Crystal	Space group	Case	Theory	Remark	Result	measured
MgCd4Se2Te3	R3m	at 2 GPa	B3PW91	-	computed band gap 1.64 eV	-
Y2CrN	R-3m	+3% biaxial strain in the (0001) plane	DFT (r2SCAN)	-	lattice constant a 3.553 Å; density 4.739 g/cm³; mean distance to the nearest neighbour 2.659 Å; longest distance from Cr to its first shell of neighbours 3.553 Å	-
AgMgInS3	Cm, #8	-	DFT (r2SCAN)	-	density 3.962 g/cm³; mean distance to the nearest neighbour 2.455 Å; lattice constant a 13.52 Å; lattice constant b 4.055 Å; lattice constant c 5.802 Å; β of the conventional cell 115.2 °	-
KIrTe2	P-3m1, #164	-	r2SCAN+D3(BJ)-ATM	-	volume 27.8 Å³/atom	-
Sn3PbCl8	Cm, #8	-	TM	-	mean electron mass 0.78 m_e	-
SrYAgSe3	Cmcm, #63	-	HISS+SOC	-	computed smallest direct gap 2.706 eV	-
Cu2ZnPbSe4	I-42m, #121	-	HSE03	-	computed band gap 0.00 eV	-
LiCu3TiSe4	P-43m	-	DFT (r2SCAN)	-	hole mass (harmonic mean over directions) 0.636 m_e	-
iron thiochromite	C2/m, #12	pressure: 6 GPa	r2SCAN-L	-	density of states within about 0.2 eV of the Fermi level 0.651 states/eV per atom	-
V4C2PS	P-6m2, #187	-	HSEsol	-	density of states within about 0.2 eV of the Fermi level 0.402 states/eV per atom	-
CsVCl6	R-3, #148	-	DFT (r2SCAN)	-	volume 28.1 Å³/atom	-
Sr2SeTe	R-3m, #166	-	DFT (PBEsol)	without LO-TO splitting	top optical phonon 157 cm-1	-
silicon(IV) oxide	C222_1, #20	pressure: 2 GPa	DD-r2SCANH	-	computed smallest direct gap 10.42 eV	SiO2 (P42/mnm) at ambient pressure: optical gap 8.75 eV (single crystal, 290 K, optical absorption threshold)
AgInSn	P63mc	-	PET-OMat-S (machine-learned potential)	-	elastic constant C11 48.88 GPa; elastic constant C12 48.97 GPa; elastic constant C13 36.30 GPa; elastic constant C33 50.97 GPa; elastic constant C44 10.83 GPa	-
PdAlF6	C2/m	-	vdW-DF3-opt2	-	computed band gap 0.00 eV	-
Mg2RhAl3	R-3m, #166	-	PBEsol+SOC	-	density of states within about 0.2 eV of the Fermi level 0.330 states/eV per atom	-